DFT results

CrB-type NiB | DFT-r2SCAN | volume per atom: 8 Å³/atom [experiment: volume = 8.02 Å³/atom (diffraction)]
CdCs3H5 (I4/mcm) | r2SCAN+rVV10 | volume per atom: 24 Å³/atom
Sn2TeO7 (C2221) | DFT-r2SCAN | volume per atom: 12 Å³/atom
ErNa3Cl6 (Fddd) | r2SCAN+rVV10 | volume per atom: 25 Å³/atom [experiment: ErNa3Cl6 (P21/c): volume = 25.21 Å³/atom (diffraction)]
Bi2MgZrO6 (R3) | DFT-r2SCAN | volume per atom: 14 Å³/atom
SnLiIO6 (P312) | r2SCAN+rVV10 | volume per atom: 10 Å³/atom
VTmO4 (I41/a) | DFT-r2SCAN | volume per atom: 11 Å³/atom [experiment: VTmO4 (I41/amd): volume = 12.66 Å³/atom (diffraction)]
MoGa2O6 (P-31m) | r2SCAN+rVV10 | volume per atom: 10 Å³/atom
Tl3SbO3 (Pc) | r2SCAN+rVV10 | volume per atom: 22 Å³/atom
α-PbO | HSE06+D3 | volume per atom: 19 Å³/atom [experiment: volume = 19.67 Å³/atom (182 K, diffraction)]
Li2PbZnO4 (I-4) | r2SCAN+rVV10 | volume per atom: 12 Å³/atom
PdSrSb (Pnma) | r2SCAN+rVV10 | volume per atom: 24 Å³/atom
tetragonal TiSrO3 | DFT-r2SCAN | volume per atom: 12 Å³/atom [experiment: volume = 11.84 Å³/atom (diffraction)]
LaPb4CsF12 (C2) | DFT-r2SCAN | volume per atom: 18 Å³/atom
ZnBiO2Cl (P4/nmm) | r2SCAN+D4 | volume per atom: 21 Å³/atom
AlReSi (Cmcm) | DFT-r2SCAN | volume per atom: 13 Å³/atom
LiCsO (Pnma) | HSE06+D3 | volume per atom: 18 Å³/atom
Pd3CsTe2 (R-3m) | r2SCAN+rVV10 | volume per atom: 35 Å³/atom
CdNiY (P-62m) | DFT-r2SCAN | volume per atom: 20 Å³/atom
Cs2Pt3CdTl4 (R-3m) | DFT-r2SCAN | volume per atom: 30 Å³/atom
BaIr3P2 (P6/mmm) | DFT-r2SCAN | volume per atom: 17 Å³/atom
EuRh3B (Pm-3m) | DFT-r2SCAN | volume per atom: 15 Å³/atom [experiment: volume = 14.69 Å³/atom (diffraction)]
Pt2Er3 (C2/m) | DFT-r2SCAN | volume per atom: 24 Å³/atom
LuOsGe (I4/mmm) | DFT-r2SCAN | volume per atom: 19 Å³/atom
ordered Cs0.25K0.75Se (C2) | r2SCAN+rVV10 | volume per atom: 36 Å³/atom
AgCl (P63/mmc) | r2SCAN+rVV10 | volume per atom: 21 Å³/atom [experiment: AgCl (Fm-3m): volume = 21.33 Å³/atom (diffraction)]
ordered K0.5Li0.5BiO3 (R3) | DFT-r2SCAN | volume per atom: 17 Å³/atom
RhKCs2F6 (Fm-3m) | r2SCAN+rVV10 | volume per atom: 18 Å³/atom
AlCuGeSe4 (I-4) | r2SCAN+rVV10 | volume per atom: 23 Å³/atom
Cs2PdPt (Amm2) | r2SCAN+rVV10 | volume per atom: 35 Å³/atom
Pt2RuCa6 (P-62m) | DFT-r2SCAN | volume per atom: 25 Å³/atom
KTa2Se4 (P-6m2) | DFT-PBE | volume per atom: 26 Å³/atom